When Cr1 O5 V1 in C2, No. 5 is calculated with r²SCAN, the formation energy is -2.15 eV per atom.

We ran r²SCAN on Ca26BiS27 in I4/mmm and found that its volume is 23.3 Å³ per atom.

We ran r²SCAN on Ac4 Pd7 Rh6 in Im$\bar{3}$m, No. 229 and found that its calculated band gap is 0.00 eV.

When gamma-GeSe is calculated with r2SCAN+D4, the net magnetic moment is 0.00 μB per atom.

We ran r²SCAN on BOF in Pca21 and found that its electronic permittivity by r2SCAN is 2.22.

When PbZrO3 in Ima2 is calculated with r²SCAN, the binding energy of a hydrogen-like donor is 0.760 meV, the orbital radius of a hydrogen-like donor is 94.6 Å and the static permittivity that screens a point charge is 104.7.

When Re1 Ru3 Si2 in P4/mmm, No. 123 is calculated with r²SCAN, the calculated band gap is 0.00 eV.

When K1 Li1 O1 in Cmce, No. 64 is calculated with r²SCAN, the density is 2.16 g/cm³, the energy above competing phases is 204 meV/atom and the cohesive energy is 3.13 eV/atom.

We ran rev-vdW-DF2 on Cl3 Cu1 K2 in Cmcm, No. 63 and found that its density is 2.76 g/cm³ and its energy above competing phases is 25 meV/atom.

We ran r²SCAN on Mg1 O6 Sb2 in P4$_{2}$/mnm, No. 136 and found that its calculated band gap is 2.12 eV. When it is measured, the optical gap is 4.3 eV (powder, optical).

When Au2 Cd2 Pb1 in I4/mmm, No. 139 is calculated with r²SCAN, the density is 12.58 g/cm³, the cohesive energy is 2.44 eV/atom and the states at Fermi level is 0.348 per eV per atom.

We ran r2SCAN+rVV10 on Cl1 Cu3 I2 in Pnma, No. 62 and found that its volume is 23.4 Å³ per atom.

We ran PBEsol energies in the five-frequency model on copper containing trace tin at 345 °C and found that its activation energy of the solute's diffusion is 1.79 eV.

We ran r2SCAN on CuInSe$_{2}$ (dopant: P, doping density: 10^18/cm³, growth: 600 °C at anion share 0.9 and Cu share 0.8) (remark: in holes, at the solubility limit) and found that its log10 of the doping limit per cm³ is 20.98.

We ran r2SCAN+rVV10 on Al2 Mg1 Te4 in R$\bar{3}$m, No. 166 and found that its barrier to sliding is 1.48 meV/Å².

When Bi1 I4 O4 Y3 in Pmm2, No. 25 is calculated with PBEsol, the volume is 23.8 Å³ per atom.